DFT results

8H-ZnS, -2.4% (10-10) biaxial strain
functional: HISS
V/N: 19.0 Å³ per atom
expt.: unstrained ZnS (8-layer polytype, P63mc): volume = 19.71 Å³/atom (diffraction)

Mn2AlGe (I4mm)
functional: PBEsol
V/N: 13.2 Å³ per atom

La2YTl3Se6 (C2/m)
functional: PBEsol
V/N: 29.8 Å³ per atom

AgZr6Sn (P-6m2)
functional: r2SCAN
V/N: 21.9 Å³ per atom

AgAlTe2 (P3m1)
functional: r2SCAN
V/N: 27.0 Å³ per atom
expt.: AgAlTe2 (I-42d): volume = 29.31 Å³/atom (diffraction)

RhCu2Al4 (Cmmm)
functional: HSE12s+SOC
V/N: 14.4 Å³ per atom

RuRh2 (P-3m1)
functional: PBEsol
V/N: 13.5 Å³ per atom

Au2AgNiIn2 (C2), +2% biaxial strain in the (010) plane
functional: PET-OMat-S (machine-learned potential)
V/N: 19.1 Å³ per atom

SrMgPtGe2 (I-4m2)
functional: r²SCAN+SOC
V/N: 20.4 Å³ per atom

SrHfO3 (R-3c)
functional: HSE06
V/N: 13.6 Å³ per atom

Ga2Al3As5 (Cm), -1.6% uniaxial strain along [100]
functional: HSE03
V/N: 22.8 Å³ per atom

Zn2BiS (R-3m)
functional: HSE06
V/N: 20.6 Å³ per atom

cubic WC
functional: PBEsol
V/N: 10.3 Å³ per atom
expt.: WC (P-6m2): volume = 10.38 Å³/atom (300 K, diffraction)

BaTiNb2O8 (P-3m1), uniaxial [11-20] strain of +3%
functional: rev-vdW-DF2
V/N: 17.5 Å³ per atom

PdZn2 (P-3m1)
functional: PBEsol
V/N: 14.2 Å³ per atom

L12 ZrRh3 (Pm-3m)
functional: SCAN
V/N: 15.0 Å³ per atom
expt.: volume = 15.06 Å³/atom (diffraction)